Simulation summary

TiAgAl (P3m1, no. 156) | MACE-MPA-0 (machine-learned potential) | volume 17.1 Å3/atom
Pt₃Hg₃Ga₂ (Pm, no. 6) | DFT (PBE) | formation enthalpy -0.18 eV/atom
Na₄SnO₃ (Cc, no. 9), -2.4% biaxial strain parallel to (100), zero out-of-plane strain | r2SCAN meta-GGA | conduction-band effective mass 1.41 m_0
Ga₃PAsSb (Cm, no. 8) | DFT (PBEsol) | conduction-band effective mass 0.04 m_0
HfSi₄C₃Ge₂ (I4̄m2, no. 119), -3% [001] uniaxial strain, lateral dimensions fixed | DFT-LDA | mean density of states in a window of roughly ±0.2 eV centred on EF 0.286 states/eV per atom
cinnabar-phase HgSe (P3₁21, no. 152) | DFT (PBE) | mean density of states in a window of roughly ±0.2 eV centred on EF 0.393 states/eV per atom
GeSi₂O₆ (C2, no. 5), +2% (001) biaxial strain | HSE06@PBE | calculated energy band gap 6.62 eV
MgCd₂ZnO₄ (Cm, no. 8) | B3LYP | calculated energy band gap 2.28 eV
W₂SnS₆ (P3m1, no. 156) | DFT-LDA | mean density of states in a window of roughly ±0.2 eV centred on EF 0.102 states/eV per atom
Na2WF4Cl2 (P4/mmm) | PET-MAD-S 1.6 (machine-learned potential) (remark: doubtful: it relaxed to a cell whose proportions differ from the given one's by over 8%) | stiffness matrix element C11 97.72 GPa | stiffness matrix element C12 0.25 GPa | stiffness matrix element C13 -1.64 GPa | stiffness matrix element C33 9.68 GPa | stiffness matrix element C44 -6.42 GPa
ordered Si₀.₅Ge₂.₅P₄ (Pm, no. 6) | PET-OMat-S (machine-learned potential) | volume 23.3 Å3/atom
otavite (CdCO₃), -0.75% (101̄0) biaxial strain | r2SCAN meta-GGA (remark: doubtful) | hole effective mass mh* harmonically averaged over directions 1.642 m_0
PrYAl₄ (F4̄3m, no. 216), -1% (001) biaxial strain | MACE-MPA-0 (machine-learned potential) | volume 20.9 Å3/atom
ordered Hf₀.₂₅Zr₀.₇₅O₂ (Pmm2, no. 25), +2.4% biaxial strain parallel to (100), zero out-of-plane strain | DFT (PBEsol) (remark: doubtful) | hole effective mass mh* harmonically averaged over directions 1.264 m_0
bcc Fe (Im3̄m, no. 229) | r2SCAN meta-GGA | volume 11.7 Å3/atom; vs lab value: volume 11.73 Å³/atom (diffraction)
TaWSi₄ (Cmmm, no. 65), -2.25% [001] uniaxial strain, lateral dimensions fixed | PET-MAD-S 1.6 (machine-learned potential) | lowest Γ-point phonon frequency excluding acoustic modes (imaginary reported as negative) 166.2 1/cm